DFT results

WC gives CdZn5Se3Te3 (P3m1, trigonal) (remark: doubtful: the gap is so narrow that the bands may be crossed or inverted) a calculated smallest direct gap of 0.043 eV.
PBE+D3 gives CdMgGa4O8 (F-43m, cubic) (+1% (001) biaxial strain) a mean electron effective mass of 0.24 m_e.
r²SCAN+D4 gives 3C-carborundum (F-43m, cubic) a calculated band gap of 1.72 eV. Experimentally, SiC (F-43m) has a band gap of 2.36 eV (3C, 298 K).
r2SCAN gives rocksalt barium monoselenide a lattice constant a of 6.645 Å, a density of 4.896 g/cm³ and a mean distance to the nearest neighbour of 3.323 Å. When BaSe (Fm-3m) is measured, a = 6.6 Å (cubic, 298 K) and the density is 5.02 g/cm³ (cubic, 298 K).
optB88-vdW predicts that GeIn3SbSe7 (P3m1) (-2.25% biaxial strain in the (0001) plane) (remark: doubtful: the gap is so narrow that the bands may be crossed or inverted) has a calculated smallest direct gap of 0.644 eV.
PW91 gives EuNi2As2 (I4/mmm) a largest spin moment on one atom of 6.626 μB.
PBE predicts that SrAl2ZrO6 (R32, rhombohedral) (remark: doubtful: it includes the strain energy of another functional's geometry) has a formation energy of -2.94 eV/atom.
PET-OMat-S+D3(BJ) (machine-learned potential) gives K5AuO2I2 (Pbam) (at 1 GPa) a volume of 26.6 Å³/atom. As measured, K5AuO2I2 (Pbam) at ambient pressure has a volume of 27.84 Å³/atom (diffraction).
r2SCAN predicts that Zr3Ge3N8 (C2, monoclinic) (+0.5% (100) biaxial strain) has a hole mass (harmonic mean over directions) of 1.049 m_e, an energy relative to the unstrained cell of 0.298 meV/atom and a mean in-plane stress, positive in tension of 0.855 GPa.
PET-OMAD-S+D3(BJ) (machine-learned potential) gives rutile tin(IV) oxide (remark: without LO-TO splitting) a highest zone-center phonon frequency of 740 cm-1. Experimentally, it has a highest zone-centre phonon of 779.5 cm⁻¹ (rutile, powder, 80 K, Raman spectroscopy).
r2SCAN predicts that YSc4InN6 (Amm2, orthorhombic) ((001) biaxial strain, ε∥ = +2.4%, ε⊥ = 0) has a mean in-plane stress, positive in tension of 7.636 GPa.
PW91 gives cubic monostrontium ruthenate (Pm-3m, cubic) (under an applied pressure of 6 GPa) (remark: not the ground state) a density of states within about 0.2 eV of the Fermi level of 0.493 states/eV per atom, a spin polarisation near the Fermi level of 1.85 % and a largest spin moment on one atom of 1.124 μB. Experiment gives SrRuO3 (Pnma) at ambient pressure an ordered moment of 1.4 μB (for Ru, neutron powder diffraction).
PBE gives Ni9Al3C (P4/mmm, tetragonal) (+2.4% (001) biaxial strain) a strain normal to the (001) plane of -2.973 %.
AM05 predicts that wurtzite gallium monophosphide (-1% (0001) biaxial strain) has a hole mass (harmonic mean over directions) of 0.249 m_e. Experimentally, unstrained GaP (F-43m) has a hole mass of 0.5 m_e (298 K).
r2SCAN predicts that MgZn7O8 (Pm, monoclinic) has a calculated smallest direct gap of 1.371 eV.
r2SCAN predicts that Zr6TiGeO16 (C2, monoclinic) (-3.6% (001) biaxial strain) has a longest distance from O to its first shell of neighbours of 2.250 Å and a strain normal to the (001) plane of 5.314 %.